Pb3HgTe4 in Pm, #6 | DFT-HSE06 | calculated minimum direct energy gap 1.356 eV
VFeF6 in R-3, -1% biaxial strain in the (0001) plane | DFT-r2SCAN | mean atomic volume 12.4 Å^3/atom
BaMg2As2 in I4/mmm, #139 | PET-OMAD-S (machine-learned potential) | enthalpy of formation -0.91 eV atom⁻¹
brownmillerite barium indium oxide, -1% (001) biaxial strain | MACE-MPA-0 (machine-learned potential) | energy difference ΔE with respect to the unstrained lattice 1.907 meV/atom | mean in-plane stress (negative in compression) -1.736 GPa
CaMgPt2Al in I-4m2, #119 | PET-OMAD-S (machine-learned potential) | VRH shear modulus G 26.53 GPa | Hill-averaged Young's modulus 72.70 GPa | elastic stiffness constant C11 110.8 GPa | elastic stiffness constant C12 71.55 GPa | elastic stiffness constant C13 84.40 GPa | elastic stiffness constant C33 162.1 GPa
wurtzite zinc telluride in P63mc, #186 | MACE-MPA-0 (machine-learned potential) | lowest optical phonon frequency at Γ (imaginary shown as negative) 42.14 cm-1
NiAuSn4 in P4/mmm, #123 | DFT-PBEsol | resistivity ρ at 300 K 13.6 μΩ cm
Cu2InGaTe4 in I-42m, #121 | DFT-r2SCAN | ρ 5.928 g/cm3 | ⟨d_NN⟩ 2.618 angstrom | a 6.141 angstrom | c-axis lattice parameter 12.21 angstrom | average of the 4 shortest interatomic distances from the Te site 2.658 angstrom
BaAgSi6 in P4/mmm | PET-OMat-S (machine-learned potential) | bulk modulus K 68 GPa
V2CuGa in P4/mmm | DFT-HSE06 | mean atomic volume 12.9 Å^3/atom
YVOSe2 in C2/m, #12 | HISS | mean atomic volume 18.0 Å^3/atom
NbCoMo4 in Cmm2, #35, in the NbWMo4 lattice | TPSS | magnetization M 0.23 μB per atom
GaBP2 in R3m, +3% biaxial strain in the (0001) plane | r²SCAN50 | calculated band gap 3.63 eV
TiZr3S5Se3 in P3m1, #156 | rVV10 | bulk modulus K 37 GPa
Zn5S2Se3 in Imm2, -1.2% uniaxial strain along [010] | OFR2 | calculated minimum direct energy gap 1.693 eV; vs experiment: ZnS0.4Se0.6 (alloy, F-43m): band gap = 2.83 eV (film, optical transmittance)
Ti3Ge in Pm-3n, #223 | SevenNet-l3i5 (machine-learned potential) | VRH shear modulus G 50.20 GPa | Hill-averaged Young's modulus 134.0 GPa | elastic stiffness constant C11 221.7 GPa | elastic stiffness constant C12 91.96 GPa | elastic stiffness constant C44 42.24 GPa | ν_H 0.335